Simulation summary

GGA-PBE predicts that rock salt vanadium nitride (space group Fm-3m) has a stiffness matrix element C44 of 125.6 GPa, a ν_VRH of 0.283, a speed of sound (longitudinal, polycrystalline) of 9.239 km/s, a polycrystalline shear wave velocity of 5.083 km/s and a Debye temperature from elastic wave velocities of 819.5 K. In the lab, VN (Fm-3m) shows a Debye temperature of 420 K (B1, calorimetric, computed per mole of metal atoms only, low-temperature specific heat). In the lab, VN (Fm-3m) shows a C44 of 133 GPa (film, line-focus acoustic microscopy) and a Poisson's ratio of 0.256 (film, VRH average of measured elastic constants).
DFT-LDA gives Al6As2PSb3 (space group P3m1) a cell volume per atom of 24.9 A^3/atom.
GGA-PBE gives a sheet of HfSnSe2Te2 (-3% biaxial strain in its plane) a theoretical band gap Eg of 0.00 eV.
HSE predicts that B3GaN2P2 (space group Pmm2) (at 8 GPa) has a theoretical min. direct gap of 1.401 eV.
GGA-PBE predicts that NiO6Ti2Zn (space group R3) has a ρ of 5.019 g/cm^3, an avg. NN distance rNN of 1.918 Å, a cell parameter a of 5.095 Å, a c of 13.94 Å and a mean distance between the zinc site and the 6 closest atoms of 2.146 Å.
PET-OMat-S (machine-learned potential) gives SSeZn2 (space group P3m1) a cell volume per atom of 21.9 A^3/atom.
PET-OMat-S (machine-learned potential) gives B5AlN4P2 (space group Cm) a minimum optical phonon frequency ω_min at the Γ point (imaginary modes negative) of 139.1 1/cm.
optB86b-vdW gives BaHg (space group Pm-3m) a cell volume per atom of 34.7 A^3/atom.
GW (G0W0@LDA) predicts that 1T-hafnium disulfide (+2% uniaxial strain along [1-100], other dimensions held) (remark: doubtful: the step to a band edge, which was taken from another method's bands, may not hold here) has a theoretical band gap Eg of 1.94 eV. Measurements on unstrained HfS2 (P-3m1) find a band gap of 2.02 eV (300 K, transmittance and thermoreflectance).
GGA-PBE predicts that HfO8Si3 (space group Fmm2) (at 3 GPa) has a cell volume per atom of 20.0 A^3/atom.
r²SCAN gives a free-standing 2D crystal of AsSe4Ta a mean in-plane stiffness (2D Young's modulus) of 46.46 N/m.
GGA-PBEsol gives HfO6SnSr2 (space group P4/mmm) (at 6 GPa) a cell parameter a of 4.051 Å, a c of 8.042 Å, a ρ of 7.154 g/cm^3, an avg. NN distance rNN of 2.177 Å, a minimum distance from Hf to its nearest neighbors of 2.025 Å and a largest Hf–ligand distance in the first coordination shell of 2.030 Å.
rVV10 predicts that C2NbTa (space group P4/mmm) (remark: doubtful: it includes the strain energy of another functional's geometry) has an energy relative to the ordered R-3m structure of 5.207 meV per atom.
GGA-PBEsol predicts that MnNi3 (space group P4/mmm) has a cell volume per atom of 10.8 A^3/atom. As measured, MnNi3 (Pm-3m) has a volume of 11.60 Å³/atom (diffraction).
GGA-PBEsol predicts that La2ScV (space group Pmm2) (remark: doubtful) has a cell volume per atom of 26.4 A^3/atom.
vdW-DF-cx gives Ge2PdPt3Si2 (space group Pm) a ΔHf of -0.53 eV per atom.
DFT-LDA predicts that GaAlAsSb (space group R3m) (-2% uniaxial strain along [0001]) has a strain energy of 3.776 meV per atom and a uniaxial stress (tension positive) of -2.284 GPa.
DFT-LDA gives O3SnTi (space group Amm2) a cell volume per atom of 12.0 A^3/atom.
PBE0 gives BiCa2O6Ta (space group I4/m) a theoretical band gap Eg of 4.22 eV.
GGA-PBE gives AsGe2P3Zn2 (space group C2) (at 1.5 GPa) (remark: doubtful) a CBM effective mass of 0.23 mₑ.
HSE03 gives beta-germanium nitride a theoretical band gap Eg of 3.07 eV.
SevenNet-0 (machine-learned potential) gives C4Ge2Si5Zr (space group P3m1) a cell volume per atom of 14.4 A^3/atom.
PET-OMAD-S+D3(BJ) (machine-learned potential) predicts that RbMg2AsSe (space group I-4m2) (-0.5% biaxial strain in the (001) plane) has a minimum optical phonon frequency ω_min at the Γ point (imaginary modes negative) of 23.62 1/cm.
GW (G0W0@PBE) predicts that GeI3Tl (space group R3m) (+0.8% uniaxial strain along [0001]) has a theoretical band gap Eg of 1.51 eV.